Computed values

- Ga3BP3Sb (#156): PET-OMat-S (machine-learned potential) elastic constant C44 30.65 GPa, Poisson's ratio (Hill average) 0.293, Vickers hardness (empirical estimate) 5.336 GPa, longitudinal speed of sound in a polycrystal 5.202 km/s, transverse speed of sound in a polycrystal 2.812 km/s, elastic Debye temperature 343.2 K
- ThSbS (P4/nmm): DFT (PBEsol) elastic constant C44 42.61 GPa, Poisson's ratio (Hill average) 0.276, longitudinal speed of sound in a polycrystal 4.244 km/s, transverse speed of sound in a polycrystal 2.359 km/s, elastic Debye temperature 270.7 K
- Cd4ZnSe4Te (R3m): DFT (PBE) elastic constant C44 13.42 GPa, Poisson's ratio (Hill average) 0.344, longitudinal speed of sound in a polycrystal 3.461 km/s, transverse speed of sound in a polycrystal 1.685 km/s, elastic Debye temperature 181.9 K
- ordered Sc0.25Ga0.5Al0.25N (#111): MACE-MPA-0+D3(BJ) (machine-learned potential) elastic constant C44 118.8 GPa, Poisson's ratio (Hill average) 0.300, longitudinal speed of sound in a polycrystal 7.620 km/s, transverse speed of sound in a polycrystal 4.070 km/s, elastic Debye temperature 594.3 K
- ordered GeS0.5Se0.5 (#166): DFT-LDA elastic constant C44 77.32 GPa, Poisson's ratio (Hill average) 0.209, longitudinal speed of sound in a polycrystal 5.221 km/s, transverse speed of sound in a polycrystal 3.167 km/s, elastic Debye temperature 384.4 K
- InAuSb2 (#156), keeping the InGaSb2 lattice: PET-OMat-S (machine-learned potential) elastic constant C44 2.23 GPa
- Sc3Tl (Pm-3m): LDA+U elastic constant C44 38.92 GPa, Poisson's ratio (Hill average) 0.304, longitudinal speed of sound in a polycrystal 4.201 km/s, transverse speed of sound in a polycrystal 2.231 km/s, elastic Debye temperature 267.9 K
- fcc copper: DFT (PBEsol) elastic constant C44 95.04 GPa; vs observed: C44 75.4 GPa (at room temperature, by averaging published measurements, on single crystals)
- ordered Ba0.5Sr0.5Mg2As2 (#164): PET-MAD-S 1.6 (machine-learned potential) elastic constant C44 39.75 GPa
- Th2BiO2I (#99): MACE-MPA-0 (machine-learned potential) elastic constant C44 48.67 GPa, Poisson's ratio (Hill average) 0.224, longitudinal speed of sound in a polycrystal 3.158 km/s, transverse speed of sound in a polycrystal 1.884 km/s, elastic Debye temperature 219.9 K
- Be (beryllium) (#194): PET-OMAD-S (machine-learned potential) elastic constant C44 147.9 GPa, Poisson's ratio (Hill average) 0.092, longitudinal speed of sound in a polycrystal 12.47 km/s, transverse speed of sound in a polycrystal 8.359 km/s, elastic Debye temperature 1370 K; vs observed: C44 154.9 GPa (hexagonal, single crystal), Poisson's ratio 0.08 (I-70A commercial grade), longitudinal speed of sound 12.5 km/s, transverse speed of sound 8.9 km/s, Debye temperature 1000 K (hexagonal, mean characteristic temperature)
- Ru3Ni (P-6m2): PET-OMat-S (machine-learned potential) elastic constant C44 113.8 GPa, Poisson's ratio (Hill average) 0.277, longitudinal speed of sound in a polycrystal 6.252 km/s, transverse speed of sound in a polycrystal 3.470 km/s, elastic Debye temperature 487.2 K
- PdPtNi2 (#166): PET-OMat-S (machine-learned potential) elastic constant C44 74.66 GPa, Poisson's ratio (Hill average) 0.318, longitudinal speed of sound in a polycrystal 4.851 km/s, transverse speed of sound in a polycrystal 2.507 km/s, elastic Debye temperature 352.1 K
- YSc3InN5 (#160): PET-OMat-S (machine-learned potential) elastic constant C44 99.55 GPa, Poisson's ratio (Hill average) 0.237, longitudinal speed of sound in a polycrystal 7.773 km/s, transverse speed of sound in a polycrystal 4.561 km/s, elastic Debye temperature 649.4 K
- rock-salt indium(III) arsenide (#225): DFT-LDA elastic constant C44 19.30 GPa
- AuInSn2 (#164): PET-OMAD-S (machine-learned potential) elastic constant C44 12.15 GPa, Poisson's ratio (Hill average) 0.390, longitudinal speed of sound in a polycrystal 2.645 km/s, transverse speed of sound in a polycrystal 1.122 km/s, elastic Debye temperature 128.1 K